DFT results

Crystal & Symmetry & System & Theory & Result & experimental value \\
\hline
Al$_{4}$AuNdGe$_{2}$ & R$\bar{3}$m & (10$\bar{1}$0) in-plane biaxial strain of +2%, no out-of-plane cell relaxation & GGA-PBE & calculated band gap 0.00 eV & unstrained Al4AuNdGe2 (R-3m): band gap = 0 eV (metallic, no gap) \\
silica & I$\bar{4}$ & - & GGA-PBE & unit-cell edge length a 8.839 Å; unit-cell edge length c 5.060 Å; ρ 2.019 g cm⁻³; average nearest-neighbor distance 1.635 Å & SiO2 (α-tridymite): density = 2.26 g/cm³ \\
AlCrTaC & P$\bar{3}$m1 & - & AM05 & density of states within about 0.2 eV of the Fermi energy 0.468 states/eV per atom & - \\
HfRhGe & P-62m & - & GGA-PBE & density of states within about 0.2 eV of the Fermi energy 0.632 states/eV per atom & - \\